Computed values

PBE+D3 run on Cd₃SeTe₂ (No. 156), neutral Cd_Se, 24-atom supercell finished: calculated widest DOS gap near the Fermi level E_F = 0.530 eV, calculated E_LUMO − E_HOMO = 0.118 eV
LDA run on orthorhombic GeSe, nanosheet, 2-layer stack finished: ionization potential (IP) = 4.80 eV; vs lab value: GeSe (orthorhombic layered, Pnma): ionisation energy 5.48 eV (XPS)
revPBE run on ZrNb2 (Fmmm), (010) surface, 14.8 Å film (remark: doubtful: it includes the strain energy of another functional's geometry) finished: surface formation energy = 1.74 J m⁻²
GGA-PBEsol run on HfZr₂TiO₈ (No. 82) finished: atomic volume = 10.9 Å³/atom
GGA-PBEsol run on Ni (Fm-3m), (001) surface, 10.4 Å film finished: E_vac − E_F = 5.05 eV; vs lab value: work function 5.22 eV ((001) face)
PBE+D3(BJ) run on CdHg6Se2Te5 (R3m), Sb substituting for Te (site 5 of 5), 6.67% Sb (remark: doubtful: the moment doesn't fit the electron count, so bands are partly filled on this k-mesh) finished: net spin magnetic moment per cell = 0.701 μ_B, largest single-site spin moment (m_max) = 0.044 μ_B
SCAN run on sinoite (Si₂N₂O), (010) facet, slab thickness = 11.1 Å finished: E_vac − E_CBM = 3.41 eV
GGA-PBE run on P2TaNbO8 (Immm) finished: ΔH_f = -1.99 eV/atom
GGA-PBEsol run on Ti₂CN (No. 12) finished: minimum nearest-neighbour distance = 2.114 Å
GGA-PBEsol run on CuAlTe₂ (No. 166) finished: density of states within about 0.4 eV of the Fermi energy = 0.396 states/eV per atom
MEAM (force field) run on (100)-oriented α-TiPt surface, slab thickness = 11.6 Å finished: surface formation energy = 2.52 J m⁻²
GGA-PBEsol run on (110)-oriented half-Heusler TiPtGe surface (No. 216), slab thickness = 6.3 Å finished: mean NN distance = 2.509 Å, height difference between the highest and lowest nuclei in the film = 4.298 Å, minimum nearest-neighbour distance = 2.469 Å